Computed values

La4N2Te2S in C2/m
functional: r²SCAN+rVV10 and r²SCAN
peak center of the strongest Raman line: 545 cm^-1
integrated intensity of the strongest Raman line as a percentage of the total: 23
differential Raman cross section per unit volume of the strongest line: 1100 ×10⁻⁹ per cm per sr
summed Raman efficiency ΣS_i (all peaks): 4700 ×10⁻⁹ per cm per sr
orientationally averaged clamped-ion permittivity: 7.64

MgTiRhGa in F-43m, at 600 K
functional: r2SCAN meta-GGA
lattice component of thermal conductivity (κl): 4.5 W/mK
κL (isotopically pure): 4.6 W/mK
lattice thermal conductivity at a grain size of 100 nm: 3.9 W/mK
thermal diffusivity of the lattice: 1.7 mm²/s
CV: 2.71 MJ/(m³ K)
anharmonic linewidth/frequency (heat-capacity-weighted, %): 2.6

Na2AuSb in Cmcm, electrons
functional: r²SCAN+SOC
remark: The undoped crystal's own electrons and holes change the coefficient by 10 μV/K or more up to 10¹⁸ per cm³ at 600 K and up to 10¹⁹ at 900 K, and the second set's often at heavier doping and lower temperature too. Those values hang on the gap, and on giving electrons and holes the same relaxation time. r2SCAN usually makes a gap too narrow. HSE06 gives these bands a gap of 0.53 eV
S (600 K, doping 1e+18 cm⁻³): -194 uV/K
S (600 K, doping 1e+19 cm⁻³): -288 uV/K
S (600 K, doping 1e+20 cm⁻³): -136 uV/K

rubidium diuranate in P21/c
functional: r2SCAN meta-GGA
V/N: 18 A^3/atom
lab value: volume = 17.53 Å³/atom (diffraction)

skutterudite cobalt triarsenide
functional: r2SCAN meta-GGA
remark: without LO-TO splitting
highest optical phonon frequency at Γ: 319 cm^-1

Co3 Cu1 N1 in Pm-3m
functional: r2SCAN meta-GGA
average frequency weighted by the Co partial VDOS: 211 cm^-1
average frequency weighted by the Cu partial VDOS: 151 cm^-1
average frequency weighted by the N partial VDOS: 633 cm^-1

CsCl-type RbBr in Pm-3m, electrons
functional: r²SCAN+SOC
S (900 K, doping 1e+18 cm⁻³): -493 uV/K
S (900 K, doping 1e+19 cm⁻³): -298 uV/K
S (900 K, doping 1e+20 cm⁻³): -125 uV/K

barium hexafluorophosphate in P-4m2
functional: r²SCAN and r²SCAN+rVV10
remark: signs depend on the cell's orientation
bare electronic contribution to r51: 0.46 pm/V
bare electronic contribution to r13: 0.45 pm/V

TiNiGe half-Heusler, temp. 300 K
functional: r2SCAN meta-GGA
median phonon mean free path for heat conduction: 51 nm
κ-weighted median phonon speed: 3.4 km s⁻¹
median τph (heat carriers): 13 ps

Ge4 S3 Se1 in P-1, electron carriers
functional: r²SCAN+SOC
maximum PF/τ at 300 K: 27 ×10¹⁰ W/(m K² s)
maximum PF/τ at 600 K: 60 ×10¹⁰ W/(m K² s)
maximum PF/τ at 900 K: 85 ×10¹⁰ W/(m K² s)

F6 Ni1 Sr1 in R-3m
functional: r²SCAN+U
remark: has imaginary modes; without LO-TO splitting
highest optical phonon frequency at Γ: 637 cm^-1

cobalt metastannate in R3c, temp. 600 K
functional: r²SCAN+U
cutoff frequency for 50% of the phonon heat transport in 100 nm grains: 93 cm^-1
cutoff frequency for 90% of the phonon heat transport in 100 nm grains: 226 cm^-1